Zn2As2O7 (space group C2/m), biaxial ε∥ = +1.5%, (100) plane
functional: PBE
volume per atom: 12.7 Å³/atom
measured: unstrained Zn2As2O7 (C2/c): volume = 12.13 Å³/atom (240 K, diffraction)

Sc2GaAlN4 (space group Cm), biaxial ε∥ = -3%, (001) plane
functional: PBE
a-axis length: 9.918 Å
b-axis lattice constant: 2.992 Å
c lattice constant: 5.511 Å
theoretical density: 4.968 g/cc
mean distance to the closest neighbouring atom: 2.069 Å
minimum first-shell distance around N: 2.020 Å

Hg2MgSe2Te (space group Immm)
functional: WC
volume per atom: 23.8 Å³/atom

Mo3SnS8 (space group P-6m2)
functional: rev-vdW-DF2
volume per atom: 19.0 Å³/atom

Cs2SeBr6 (space group Fm-3m), +1.2% uniaxial strain along [111]
functional: PBEsol
total (electronic + ionic) dielectric constant: 8.1

rock-salt SrTe (space group Fm-3m), -1.2% uniaxial strain along [001]
functional: LDA
energy relative to the unstrained structure: 1.629 meV/atom
uniaxial stress (tension positive): -1.230 GPa

SnSi3C6 (space group R3m)
functional: SevenNet-0 (machine-learned potential)
remark: doubtful: it includes the strain energy of another functional's geometry
formation energy per atom: 0.85 eV atom⁻¹

M'-type YTaO4
functional: RPBE
effective mass of electrons: 1.76 m_0

Ta2SnTiO8 (space group I-42m)
functional: PBE
calculated band gap Eg: 0.61 eV

MnFe (space group P4/nmm), biaxial ε∥ = +1.5%, (001) plane
functional: LDA
mean density of states in a window of roughly ±0.2 eV centred on EF: 1.523 states/eV per atom
average Fermi velocity: 1.763 10⁵ m/s
DOS spin polarization near EF: 45.84 %
largest atomic spin magnetic moment: 2.069 μB

wurtzite ZnSe (space group P63mc)
functional: PBE+U
remark: without LO-TO splitting
ω_max(Γ): 204 1/cm
measured: ZnSe (zinc blende, F-43m): highest zone-centre phonon = 205 cm⁻¹ (powder, 300 K, Raman scattering)

In4SbBi3 (space group Pmma), Pmma order with 25% unlike pairs
functional: PBE+D3
calculated band gap Eg: 0.00 eV